First-principles data

| formula | symmetry | case | method | volume [Å³/atom] | measured |
|---|---|---|---|---|---|
| Cd<sub>3</sub>Zn<sub>2</sub>Se<sub>2</sub>Te<sub>3</sub> | Imm2 | biaxially strained by +2% in the (010) plane | DFT (r2SCAN) | 30.5 | - |
| Ta5V | P2/m | - | hybrid DFT (HSE06) | 17.4 | - |
| NbAs<sub>2</sub> | C2/m | biaxially strained by +1% in the (001) plane | optB86b-vdW | 18.4 | unstrained NbAs2 (C2/m): volume 18.01 Å³/atom (295 K, diffraction) |
| Ba2SbNbO6 | C2/m | - | r²SCAN+D3(BJ)-ATM | 15.2 | - |